First-principles data

Crystal	Space group	System	Functional	Remark	Result	experimental value
Sc3VO4Br4	Fmm2	at 6 GPa	rev-vdW-DF2+U	-	net magnetic moment μ 0.17 μ_B/atom	-
Ba2CuZnSn2	P-6m2	-	DFT (PBEsol)	-	ν_VRH 0.280; longitudinal sound speed in the polycrystalline material 3.447 km s⁻¹; transverse sound velocity vt of the polycrystalline aggregate 1.904 km s⁻¹; Debye characteristic temperature from elastic data 203.8 K	-
zinc-blende ZnS	F-43m	-2% uniaxial strain along [001]	DFT (r2SCAN)	without LO-TO splitting	highest phonon wavenumber at q = 0 (without LO–TO splitting) 277 cm^-1	unstrained ZnS (F-43m): highest zone-centre phonon 277.5 cm⁻¹ (16 K, Raman scattering)
KAuCl2	R-3m	-	hybrid DFT (HSE06)	-	lattice parameter along the a axis 4.982 Å; cell length c 21.94 Å; crystal density 3.242 g/cc; mean nearest-neighbour (NN) spacing 2.502 Å	-
BeCd3S4	P-43m	(001)-plane biaxial strain: +1%, cell clamped out of plane	hybrid DFT (HSE06)	-	calculated direct band gap 2.703 eV	-
CsAlBiH	P3m1	-	r2SCAN+D3(BJ)-ATM	-	atomic volume 29.9 A^3/atom	-
ordered Al2Se1.5S1.5	Cm	-1% axial strain in the [001] direction	GW (G0W0@r2SCAN)	-	calculated direct band gap 2.747 eV	-
Mg2SiO4	P-3m1	-	DFT (PBEsol)	-	εs 7.9	Mg2SiO4 (forsterite, Pnma): static permittivity 6.2 (298 K)
Cs2KOCl	P4/mmm	-	DFT (r2SCAN)	-	effective mass of electrons 0.43 m0	-
SrO2	C2/c	(001)-plane biaxial strain: -2.25%, cell clamped out of plane	DFT (r2SCAN)	-	calculated energy gap 3.54 eV	-
Na2LiPO4	I-42m	-	DFT (PBEsol)	-	elastic constant C13 48.48 GPa; elastic constant C33 129.5 GPa; elastic constant C44 18.64 GPa; ν_VRH 0.336; longitudinal sound speed in the polycrystalline material 5.900 km s⁻¹; transverse sound velocity vt of the polycrystalline aggregate 2.933 km s⁻¹	-
PtCuAl	Imm2	-	optPBE-vdW	-	mean density of states in a window of roughly ±0.2 eV centred on EF 0.299 states/eV per atom; ⟨vF⟩ 9.141 10⁵ m/s; ħω_p (directional average) 7.069 eV; direction-averaged resistivity scaling figure of merit (ρ0λ) 9.471 10⁻¹⁶ Ω m²	-
SrCaW2O8	I-4	-	r2SCAN+D3(BJ)	-	atomic volume 13.6 A^3/atom	-
AgZnPO4	I-4	biaxially strained by +0.8% in the (001) plane	revM06	-	atomic volume 14.3 A^3/atom	unstrained AgZnPO4 (P21/c): volume 14.08 Å³/atom (296 K, diffraction)
ScIn2Al	P4/mmm	-	HSE12s	-	bulk modulus 72 GPa	-
L12 TiRh3	-	-1.5% axial strain in the [111] direction	BEEF-vdW	-	lowest optical phonon frequency at Γ (imaginary shown as negative) 161.6 cm^-1	-
GaAlB2N4	Cm	-2.4% biaxial strain in the (100) plane, other dimensions held	DFT (r2SCAN)	-	calculated energy gap 4.44 eV	-
ilmenite-type MgGeO3	R-3	-	PET-OMAD-S (machine-learned potential)	-	Voigt–Reuss–Hill shear modulus 94.89 GPa; isotropic Young's modulus in the Voigt–Reuss–Hill (VRH) scheme 240.8 GPa; elastic constant C11 347.8 GPa; elastic constant C12 134.4 GPa; elastic constant C13 87.16 GPa; elastic constant C33 272.6 GPa	-
TiFeCoGa	F-43m	-	DFT (r2SCAN)	-	crystal density 8.082 g/cc; mean nearest-neighbour (NN) spacing 2.494 Å; lattice parameter along the a axis 5.759 Å; mean distance d_avg of the 8 nearest atoms from the Ga site 2.494 Å	-
FeSi-type CoSi	-	-	DFT (r2SCAN)	-	lattice parameter along the a axis 4.383 Å; crystal density 6.864 g/cc; mean nearest-neighbour (NN) spacing 2.293 Å	a = 4.444 Å (cubic), density 6.65 g/cm³ (cubic)
K2ZrO3	Cmmm	-	DFT (LDA)	-	E_form -2.73 eV atom⁻¹	-
ordered Sc0.2Ga0.8N	I-4m2	-	DFT (PBEsol)	-	bulk modulus 177 GPa	-
HfSnS4	I-4	-	DFT (PBEsol)	-	Debye characteristic temperature from elastic data 136.8 K	-
V4InGeN2	P-6m2	-	HISS	-	mean density of states in a window of roughly ±0.2 eV centred on EF 0.421 states/eV per atom	-
CsLi2RhCl6	R-3	-	MACE-MPA-0 (machine-learned potential)	-	bulk modulus 17 GPa	-
KGeSb	P63mc	-	PET-OMAD-S (machine-learned potential)	-	Voigt–Reuss–Hill shear modulus 15.54 GPa; isotropic Young's modulus in the Voigt–Reuss–Hill (VRH) scheme 39.09 GPa; elastic constant C11 47.90 GPa; elastic constant C12 15.44 GPa; elastic constant C13 17.62 GPa; elastic constant C33 44.59 GPa	-
Rh3Mg2In	P4/mmm	-	DFT (PBEsol)	-	lowest optical phonon frequency at Γ (imaginary shown as negative) 102.3 cm^-1; e-ph resistivity at 300 K (I ∥ ab) 4.540 μΩ cm; 300 K lattice-scattering resistivity along c 5.606 μΩ cm; λ 0.141; electronic MFP λe (T = 300 K) 22.38 nm	-
Ta4Mo5	P-3m1	-	EAM (force field)	-	Voigt–Reuss–Hill shear modulus 92.93 GPa; isotropic Young's modulus in the Voigt–Reuss–Hill (VRH) scheme 245.2 GPa; elastic constant C11 357.2 GPa; elastic constant C12 167.2 GPa; elastic constant C13 157.4 GPa; elastic constant C33 356.6 GPa	-
ZnPb3Te4	R3m	-	hybrid DFT (HSE06)	-	calculated direct band gap 1.574 eV; hole effective mass (harmonic mean over directions) 0.435 m0	-
Pb3CdSSe3	Imm2	+1% biaxial strain in the (001) plane	hybrid DFT (HSE06)	-	calculated direct band gap 1.606 eV	-
InGa2AlP4	P3m1	-	PET-MAD-S 1.6 (machine-learned potential)	-	E_form -0.51 eV atom⁻¹	-
RhPdO2	R-3m	-2% uniaxial strain along [11-20]	DFT (PBEsol)	-	lowest optical phonon frequency at Γ (imaginary shown as negative) 143.8 cm^-1	-